formula & symmetry & case & functional & remark & result & expt. \\
\hline
WO3 & P4/nmm & - & SevenNet-0 (machine-learned potential) & - & softest optical mode frequency at q = 0 (negative if unstable) -33.06 cm⁻¹ & - \\
TiW & Pm-3m & +1% biaxial strain in the (001) plane & EAM (force field) & - & softest optical mode frequency at q = 0 (negative if unstable) 242.8 cm⁻¹ & - \\
tetragonal ScGaAl₂N₄ & P4̄2m & under biaxial strain of -1.6% in the (001) plane & PBEsol & - & softest optical mode frequency at q = 0 (negative if unstable) 208.9 cm⁻¹; mean electronic dielectric constant ε∞ 5.691 & - \\
SnSrTi2O6 & Amm2 & - & MACE-MPA-0 (machine-learned potential) & - & softest optical mode frequency at q = 0 (negative if unstable) -59.59 cm⁻¹ & - \\
Ca3ZnO4 & Pm-3m & - & LDA & - & softest optical mode frequency at q = 0 (negative if unstable) -171.2 cm⁻¹ & - \\
TaMn2 & P63/mmc & +1.6% biaxial strain in the (0001) plane, other dimensions held & PBEsol & - & softest optical mode frequency at q = 0 (negative if unstable) 71.21 cm⁻¹ & - \\
trigonal K₃LiCr₂O₈ & P3̄m1 & - & PET-OMat-S+D3(BJ) (machine-learned potential) & - & softest optical mode frequency at q = 0 (negative if unstable) 42.86 cm⁻¹ & - \\
trigonal Cd₂AsCl & P3m1 & - & PBE+D3(BJ) & - & softest optical mode frequency at q = 0 (negative if unstable) 25.86 cm⁻¹ & - \\
stannite-type CuZn₂GaS₄ & - & uniaxial strain ∥ [001]: +2% & r2SCAN & - & softest optical mode frequency at q = 0 (negative if unstable) 88.09 cm⁻¹; mean electronic dielectric constant ε∞ 6.315; static refractive index n(0) averaged over directions 2.513 & - \\
hexagonal WMo₂C₃ & P6̄m2 & - & PBEsol & - & softest optical mode frequency at q = 0 (negative if unstable) 169.7 cm⁻¹ & - \\
rhombohedral ScYAl₂O₆ & R32 & - & SevenNet-l3i5 (machine-learned potential) & - & softest optical mode frequency at q = 0 (negative if unstable) -187.2 cm⁻¹ & - \\
Ba2ZrHfO6 & P4/mmm & - & PBE & - & softest optical mode frequency at q = 0 (negative if unstable) 74.70 cm⁻¹; mean electronic dielectric constant ε∞ 4.755; static refractive index n(0) averaged over directions 2.180; birefringence n∥ − n⊥ relative to the optic axis 0.001 & - \\
trigonal HgMg₂Se₃ & P3̄m1 & fixed PbMg₂Se₃ cell & PBE & - & softest optical mode frequency at q = 0 (negative if unstable) -63.83 cm⁻¹ & - \\
trigonal Ti₃CN₂ & P3̄m1 & under biaxial strain of +1.5% in the (0001) plane & CHGNet 0.3.0 (machine-learned potential) & - & softest optical mode frequency at q = 0 (negative if unstable) 101.9 cm⁻¹ & - \\
In₃GaSe₃S & - & free-standing 2D crystal & PBEsol & - & softest optical mode frequency at q = 0 (negative if unstable) 41.43 cm⁻¹ & - \\
orthorhombic SnSiO₄ & Cmmm & - & revTPSS & - & softest optical mode frequency at q = 0 (negative if unstable) 129.7 cm⁻¹ & - \\
rhombohedral AgAlTe₂ (silver aluminum telluride) & R3̄m & - & PBE & - & softest optical mode frequency at q = 0 (negative if unstable) 52.25 cm⁻¹ & - \\
cooperite (platinum(II) sulfide) & - & shear strain of +5.4% between the [110] and [001] directions & PET-OMAD-S (machine-learned potential) & - & softest optical mode frequency at q = 0 (negative if unstable) 104.8 cm⁻¹ & - \\
tetragonal GaPO₄ (gallium phosphate) & I4̄ & - & r2SCAN & - & softest optical mode frequency at q = 0 (negative if unstable) 138.3 cm⁻¹; mean electronic dielectric constant ε∞ 2.362; static refractive index n(0) averaged over directions 1.537; birefringence n∥ − n⊥ relative to the optic axis 0.010 & GaPO4 (P3121): electronic permittivity = 2.57 (optical); GaPO4 (quartz type, P3121): refractive index = 1.603 (at 589 nm) \\
hexagonal TaNb₂CN₂ & P6̄m2 & - & MACE-MPA-0 (machine-learned potential) & - & softest optical mode frequency at q = 0 (negative if unstable) 96.27 cm⁻¹ & - \\
tetragonal Si₂CGe & P4̄m2 & under biaxial strain of +2% in the (001) plane & GFN1-xTB (tight binding) & - & softest optical mode frequency at q = 0 (negative if unstable) 156.2 cm⁻¹ & - \\
tetragonal perovskite barium titanate & - & under biaxial strain of +1.5% in the (001) plane & rigid-ion Morse (force field) & doubtful & softest optical mode frequency at q = 0 (negative if unstable) 187.2 cm⁻¹ & - \\
orthorhombic InBPBi & Pmm2 & - & MACE-MPA-0 (machine-learned potential) & doubtful: it relaxed to a cell whose proportions differ from the given one's by over 8% & softest optical mode frequency at q = 0 (negative if unstable) 41.93 cm⁻¹ & - \\
tetragonal Zr₂Fe & - & uniaxial strain ∥ [100]: +0.5% & r2SCAN & - & softest optical mode frequency at q = 0 (negative if unstable) 77.83 cm⁻¹ & - \\